ordered Sc0.5In0.5N [R-3m, No. 166]
functional: LDA
theoretical widest gap near the Fermi level: 1.723 eV
theoretical gap between filled and empty levels: 1.723 eV

copper zinc tin sulphide (Cu2ZnSnS4) [I-42m, No. 121], neutral zinc antisite on the tin site (Zn_Sn), calculated in a cell of 32 atoms
functional: HSEsol
remark: doubtful
theoretical widest gap near the Fermi level: 0.514 eV
net spin moment of the cell: 2 μB

ScAl3O6 [R3, No. 146]
functional: PBEsol
theoretical widest gap near the Fermi level: 5.140 eV
theoretical gap between filled and empty levels: 5.140 eV

WMo3SeTe7 [P3m1, No. 156], neutral tungsten antisite on the molybdenum site (W_Mo) (site 3 of 3), calculated in a cell of 36 atoms
functional: HSE06@PBE
theoretical widest gap near the Fermi level: 0.930 eV
theoretical gap between filled and empty levels: 0.930 eV

chromous fluoride (CrF2) [P21/c, No. 14], antimony dopant on a chromium site (Sb_Cr), -1.2% (100) epitaxial strain, dopant fraction 1/12
functional: r2SCANh
theoretical widest gap near the Fermi level: 1.528 eV
theoretical gap between filled and empty levels: 1.528 eV
net spin moment of the cell: 43 μB
largest spin moment on one atom: 3.104 μB

InAl5N6 [P3m1, No. 156]
functional: PBEsol+D3(BJ)
theoretical widest gap near the Fermi level: 1.438 eV
theoretical gap between filled and empty levels: 1.438 eV

MoSeTe [P-3m1, No. 164]
functional: HSE06
theoretical widest gap near the Fermi level: 0.903 eV
theoretical gap between filled and empty levels: 0.903 eV

rutile-type ZrO2 [P42/mnm], N substituting for O, 1 in 16
functional: HSE06@PBE
theoretical widest gap near the Fermi level: 2.611 eV
theoretical gap between filled and empty levels: 2.264 eV
net spin moment of the cell: 1 μB
largest spin moment on one atom: 0.258 μB
expt.: undoped ZrO2 (phase not stated): band gap 5.8 eV

In2SeS [P3m1]
functional: HSE06@PBE
theoretical widest gap near the Fermi level: 1.161 eV
theoretical gap between filled and empty levels: 1.161 eV

ordered GaP0.5As0.5 [P2, No. 3], neutral arsenic antisite on the phosphorus site (As_P) (site 2 of 2), calculated in a cell of 32 atoms
functional: HSE06@PBE
theoretical widest gap near the Fermi level: 1.944 eV
theoretical gap between filled and empty levels: 1.944 eV
expt.: undoped GaP0.5As0.5 (alloy, F-43m): band gap 2.0 eV (300 K)

Mg2CdZn2O5 [Cm, No. 8], neutral native cadmium interstitial (Cd_i), calculated in a cell of 30 atoms
functional: r2SCAN
remark: doubtful: a label or description may not fit the structure that was computed
theoretical widest gap near the Fermi level: 0.661 eV
theoretical gap between filled and empty levels: 0.661 eV

InGaAlP3 [Cm, No. 8], neutral indium antisite on the phosphorus site (In_P) (next to 2 Al, 1 Ga and 1 In), biaxially strained by +1.6% in the (100) plane (ordered-cell indices), supercell of 36 atoms
functional: HSE06
remark: doubtful
theoretical widest gap near the Fermi level: 0.614 eV
net spin moment of the cell: 1.999 μB

SnTi2O6 [C2, No. 5], antimony dopant on a titanium site (Sb_Ti), 1-in-8 replacement
functional: HSEsol
theoretical widest gap near the Fermi level: 3.002 eV
theoretical gap between filled and empty levels: 1.187 eV
net spin moment of the cell: 1 μB
largest spin moment on one atom: 0.161 μB

ordered Ga0.5In1.5O3 [R3, No. 146], neutral indium vacancy (V_In) (site 1 of 3), calculated in a cell of 40 atoms
functional: r2SCANh
theoretical widest gap near the Fermi level: 1.747 eV
theoretical gap between filled and empty levels: 0.525 eV
net spin moment of the cell: 3 μB
largest spin moment on one atom: 0.619 μB

CsRbTeSe4 [Cm, No. 8]
functional: r2SCAN+D4
theoretical widest gap near the Fermi level: 1.261 eV
theoretical gap between filled and empty levels: 1.261 eV

fluorite thorium(IV) oxide, hydrogen dopant on an oxygen site (H_O), 1-in-16 replacement
functional: HSE06
theoretical widest gap near the Fermi level: 5.335 eV
theoretical gap between filled and empty levels: 0.000 eV
net spin moment of the cell: 1 μB
largest spin moment on one atom: 0.040 μB
expt.: undoped ThO2 (Fm-3m): band gap 5.75 eV

ordered In0.5Ga0.5N [P3m1, No. 156], mercury dopant on a gallium site (Hg_Ga), 1-in-9 replacement
functional: RPBE
theoretical widest gap near the Fermi level: 0.430 eV
theoretical gap between filled and empty levels: 0.000 eV
expt.: In0.5Ga0.5N (alloy, wurtzite, P63mc): band gap 1.75 eV (film, 295 K, optical absorption)

Cs3BiSbBr9 [P3m1, No. 156], neutral bromine vacancy (V_Br) (next to 1 Sb), calculated in a cell of 28 atoms
functional: HSE06@PBE
remark: doubtful
theoretical widest gap near the Fermi level: 1.270 eV

Pb7S5Te2 [P-1, No. 2], neutral lead vacancy (V_Pb) (next to 6 S), calculated in a cell of 28 atoms
functional: PBE
theoretical widest gap near the Fermi level: 0.622 eV
theoretical gap between filled and empty levels: 0.000 eV

CsAuBr3 perovskite [I4/mmm]
functional: PBE
theoretical widest gap near the Fermi level: 1.082 eV
expt.: band gap 1.6 eV (optical measurement)

yttrium orthoniobate (YNbO4) [P2/c, No. 13], neutral yttrium vacancy (V_Y), calculated in a cell of 24 atoms
functional: HSE06@PBE
theoretical widest gap near the Fermi level: 2.886 eV
theoretical gap between filled and empty levels: 0.609 eV
net spin moment of the cell: 3 μB
largest spin moment on one atom: 0.322 μB
expt.: undoped YNbO4 (monoclinic fergusonite, C2/c): band gap 4.55 eV (powder, UV-vis diffuse reflectance)

Cd2ZnSe2Te [Cm, No. 8]
functional: HSE06
theoretical widest gap near the Fermi level: 1.670 eV
theoretical gap between filled and empty levels: 1.670 eV

Ta2O5 [Cmmm], Nb substituting for Ta, 1 in 8
functional: PBE
theoretical widest gap near the Fermi level: 2.044 eV
theoretical gap between filled and empty levels: 2.044 eV
expt.: Ta2O5 (phase not stated): band gap 4.0 eV (n-type)

K2NaGaAs2 [C2/c, No. 15], titanium dopant on a gallium site (Ti_Ga), 1-in-4 replacement
functional: PBEsol
remark: doubtful: the moment doesn't fit the electron count, so bands are partly filled on this k-mesh
theoretical widest gap near the Fermi level: 0.914 eV
theoretical gap between filled and empty levels: 0.000 eV

manganous sulfide (MnS) [R-3m, No. 166], neutral sulfur vacancy (V_S), calculated in a cell of 28 atoms
functional: PBEsol
theoretical widest gap near the Fermi level: 0.356 eV
theoretical gap between filled and empty levels: 0.356 eV

ordered GaTe0.25Se0.75 [P3m1, No. 156]
functional: r2SCAN0
theoretical widest gap near the Fermi level: 2.250 eV
theoretical gap between filled and empty levels: 2.250 eV

Rb2KAlF6 [Fm-3m, No. 225]
functional: r2SCAN+D3(BJ)
theoretical widest gap near the Fermi level: 7.731 eV
theoretical gap between filled and empty levels: 7.731 eV

wurtzite cadmium monosulfide, bromine dopant on a sulfur site (Br_S), 1-in-18 replacement
functional: PBE+D3(BJ)
theoretical widest gap near the Fermi level: 1.345 eV
theoretical gap between filled and empty levels: 0.000 eV
expt.: undoped CdS (wurtzite, P63mc): band gap 2.5 eV

α-aluminium trifluoride [R-3c, No. 167]
functional: WC
theoretical widest gap near the Fermi level: 7.632 eV
theoretical gap between filled and empty levels: 7.632 eV
expt.: band gap 11.0 eV (approximate value)

rhombohedral tungsten(IV) sulfide, molybdenum dopant on a tungsten site (Mo_W), 1-in-16 replacement
functional: r2SCAN+rVV10
theoretical widest gap near the Fermi level: 1.145 eV
theoretical gap between filled and empty levels: 1.145 eV
expt.: undoped WS2 (3R, R3m): optical gap 2.07 eV

ordered AlP0.5As0.5 [R3m, No. 160], neutral native phosphorus interstitial (P_i), biaxially strained by -1% in the (0001) plane ({111} in cubic notation), cell of 28 atoms
functional: HSE06
theoretical widest gap near the Fermi level: 0.610 eV
theoretical gap between filled and empty levels: 0.419 eV
net spin moment of the cell: 0.999 μB
largest spin moment on one atom: 0.156 μB

zinc-blende Si0.5Ge0.5, neutral silicon antisite on the germanium site (Si_Ge), calculated in a cell of 54 atoms
functional: r2SCAN+rVV10
theoretical widest gap near the Fermi level: 0.728 eV
theoretical gap between filled and empty levels: 0.728 eV
expt.: Si0.5Ge0.5 (alloy, amorphous): optical gap 1.43 eV (film, hydrogenated a-Si,Ge:H, about 50 at.% Ge, magnetron sputtered, Tauc plot)